Crystal	Space group	expt.	Functional	Volume [Å³/atom]
Pa₂Ni₉P	Pmmm, #47	-	r2SCAN meta-GGA	13.0
Mg₂CdO₃	P-3m1, #164	-	r²SCAN+rVV10	10.4
Er₈Os₅Cu₃	P4/mmm, #123	-	r2SCAN meta-GGA	19.2
NaCa(BF₄)(SO₄)	I-4m2, #119	-	r²SCAN+rVV10	11.7
Sc₃Ti₁₃C₈	R-3m, #166	-	r2SCAN meta-GGA	14.1
Na3TlLa3YSe8	R-3m	-	r²SCAN+rVV10	28.3
La₇Cu₈RhO₁₆	P2/m, #10	-	r²SCANh	17.1
BaTiN2	R3	-	r2SCAN meta-GGA	19.5
Ba₂PdO₃	Immm, #71	volume 17.39 Å³/atom (diffraction)	r2SCAN meta-GGA	17.5
Li₂CdSiS₄	Pmn2₁, #31	-	r2SCAN meta-GGA	20.6
ilmenite-type TiSnO₃	R-3, #148	-	r²SCAN+rVV10	15.2
LiTa₂N₃	P3₁12, #151	-	DFT (PBEsol)	9.8